Calculated properties

We ran HSE06 hybrid DFT on HfZrMo2O8 [C222] and found that its net spin moment is 0.3 μB per atom. We ran SCAN on FePt [Pm-3m] (remark: not the ground state) and found that its net spin moment is 1.8 μB per atom. Experiment gives FePt (P4/mmm) a net moment of 1.7 μB/atom. We ran PBEsol0 on BaMnSb2 [I-4m2] (at 8 GPa) and found that its net spin moment is 0.0 μB per atom. We ran DFT (PBE) on Hf9V4Si [P63/mmc] and found that its net spin moment is 0.0 μB per atom. We ran r2SCAN meta-GGA on Ni7PbO12 [R-3] and found that its net spin moment is 0.4 μB per atom. When Sr4MoFe3O12 [P4/mmm] is calculated with DFT (PBEsol), the net spin moment is 0.5 μB per atom. When MnFeNi2 [P4/mmm] is calculated with SCAN, the net spin moment is 2.0 μB per atom. When MnPd [R-3m] is calculated with DFT (PBEsol) (remark: not the ground state), the net spin moment is 2.0 μB per atom. We ran DFT (PBE) on Pd5Co3Ni2 [Cmmm] and found that its net spin moment is 0.9 μB per atom. We ran DFT (PBEsol) on ScCuFe2S4 [P4/mmm] and found that its net spin moment is 0.6 μB per atom. We ran PBE+U on BaB2MnO6 [R-3c] and found that its net spin moment is 0.3 μB per atom. When HgMnS2 [Cm] (-1.6% biaxial strain parallel to (001)) is calculated with RPBE, the net spin moment is 0.0 μB per atom.